Calculated properties

When Ba2LaRuO6 (P-1) is measured, the ordered moment is 1.96 μB (powder, for Ru, neutron diffraction). Within MGGAC, Ba2LaRuO6 in No. 148 is found to have a highest spin moment of any atom of 2.240 Bohr magnetons.

Experiment gives Ba2MnMoO6 (Fm-3m) an ordered moment of 4.04 μB (cubic rock-salt-ordered double perovskite, powder, for Mn, neutron diffraction). Within DFT (PBEsol), double perovskite Ba2MnMoO6 in Fm-3m is found to have a highest spin moment of any atom of 3.478 Bohr magnetons.